{"formula": "CuRh", "sg": "P-6m2", "xc": "revPBE", "magnetic moment per atom [μB/atom]": 0.15}
{"formula": "Gd3LaO6", "sg": "Pm", "case": "v(Gd)^0 center (site 2 of 3), 30-atom cell", "xc": "DFT (PBE)", "M_tot per cell [Bohr magnetons]": 55, "largest local magnetic moment (spin contribution) [Bohr magnetons]": 6.757}
{"formula": "VNbTaN3", "sg": "P3m1", "xc": "optB88-vdW", "DOS within ~0.4 eV of EF [states/eV per atom]": 0.150}
{"formula": "demicheleite-(I) (BiSI)", "case": "(010)-oriented surface, 4.2 Å film", "xc": "PW91", "EA [eV]": 4.15, "observed": "BiSI (Pnma): electron affinity 4.3 eV (film, nanostructure, UPS ionisation energy minus optical gap)"}
{"formula": "1T-SnSSe", "xc": "DFT (LDA)", "calculated E_gap [eV]": 0.58, "observed": "SnSSe (alloy, P-3m1): band gap 1.59 eV (nanostructure, diffuse reflectance)"}
{"formula": "HfTi3CN3 (11-20) surface", "sg": "R3m", "case": "6.2 Å film", "xc": "DFT (r2SCAN)", "remark": "doubtful: it includes the strain energy of another functional's geometry", "specific surface energy [J m⁻²]": 3.09}
{"formula": "MoNb (100) surface", "sg": "Cmmm", "case": "12.8 Å film", "xc": "DFT (PBEsol)", "mean nearest-neighbour distance [Å]": 2.694, "film thickness (nucleus to nucleus) [Å]": 11.11, "minimum distance between any two atoms [Å]": 2.616}
{"formula": "cubic Ag2O", "case": "P(O) center, 1 in 8", "xc": "DFT (PBEsol)", "calculated occupied-unoccupied gap [eV]": 0.000}
{"formula": "GeSb2S2Te2", "sg": "R3m", "case": "Sb(i)^0 center, 28-atom cell, from the pure elements", "xc": "vdW-DF", "remark": "doubtful: it includes the strain energy of another functional's geometry", "ΔEf [eV]": 3.20}
{"formula": "NbTaC2 (11-20) surface", "sg": "P-6m2", "case": "4.5 Å film", "xc": "DFT (PBE)", "work function [eV]": 3.44}
{"formula": "diamond cubic Si", "sg": "Fd-3m", "case": "Al substituting for Si, 6.25% Al", "xc": "DFT (PBEsol)", "calculated width of the largest electronic gap close to EF [eV]": 0.235, "calculated occupied-unoccupied gap [eV]": 0.000, "observed": "undoped Si (diamond structure, Fd-3m): band gap 1.1 eV (0 K)"}
{"formula": "Pd4LaSrAs4 (010) surface", "sg": "C2/m", "case": "8.6 Å film", "xc": "PET-OMat-S (machine-learned potential)", "specific surface energy [J m⁻²]": 0.73}
{"formula": "TaMoS2Se2", "sg": "P3m1", "case": "Sc substituting for Ta, 1 in 4", "xc": "PBE+D3(BJ)", "substitution energy E_sub [eV]": -0.45}
{"formula": "VZrP (001) surface", "sg": "Pnma", "case": "15.6 Å film", "xc": "DFT (r2SCAN)", "work function [eV]": 3.82}
{"formula": "Zr2PbBaO6", "sg": "Pmm2", "case": "Cl(O) center (3-fold site), 8.33% Cl", "xc": "WC", "calculated width of the largest electronic gap close to EF [eV]": 2.981, "calculated occupied-unoccupied gap [eV]": 0.000}
{"formula": "SnSi5C6", "sg": "P3m1", "xc": "DFT (PBEsol)", "calculated width of the largest electronic gap close to EF [eV]": 0.800, "calculated occupied-unoccupied gap [eV]": 0.800}
{"formula": "Al3Au3Ni2 (110) surface", "sg": "P4mm", "case": "4.6 Å film", "xc": "DFT (r2SCAN)", "specific surface energy [J m⁻²]": 0.99}
{"formula": "AlB2P2As", "sg": "P3m1", "case": "(11-20) surface, 3.5 Å film", "xc": "r2SCAN+D3(BJ)", "EA [eV]": 4.06}
{"formula": "AlGaIn2O6", "sg": "R3", "xc": "PW91", "remark": "doubtful", "mh* (harmonic average over directions) [m_0]": 1.626}
{"formula": "TiSi", "sg": "Cmmm", "case": "Ta(Ti) center, 1 in 16", "xc": "DFT (r2SCAN)", "DOS within ~0.4 eV of EF [states/eV per atom]": 0.544}
{"formula": "Ga4In2P5As", "sg": "P1", "case": "Hg(In) center (next to 1 As and 3 P), 1 in 4", "xc": "DFT (PBE)", "remark": "doubtful: it includes the strain energy of another functional's geometry", "substitution energy E_sub [eV]": 1.29}
{"formula": "CuW", "sg": "P4/mmm", "case": "v(Cu)^0 center, 32-atom cell, Cu-rich", "xc": "PET-MAD-S 1.6 (machine-learned potential)", "ΔEf [eV]": 2.00}
{"formula": "MnS", "sg": "I-4m2", "xc": "DFT (LDA)", "largest local magnetic moment (spin contribution) [Bohr magnetons]": 4.388, "observed": "MnS (α, Fm-3m): ordered moment 5 μB (for Mn, low temperature, neutron diffraction)"}
{"formula": "GaAlBP3", "sg": "Pm", "xc": "SevenNet-0+D3(BJ) (machine-learned potential)", "Voigt–Reuss–Hill shear modulus [GPa]": 35.10, "VRH Young's modulus [GPa]": 94.04, "Γ-point frequency of the computational cell's topmost phonon branch [cm-1]": 583.0, "mixing energy relative to Ga2BP3 and Al2BP3 in the Pm structure [meV per atom]": 4.536, "Poisson's ratio (Voigt–Reuss–Hill average)": 0.340, "Vickers hardness HV from an empirical formula [GPa]": 5.300}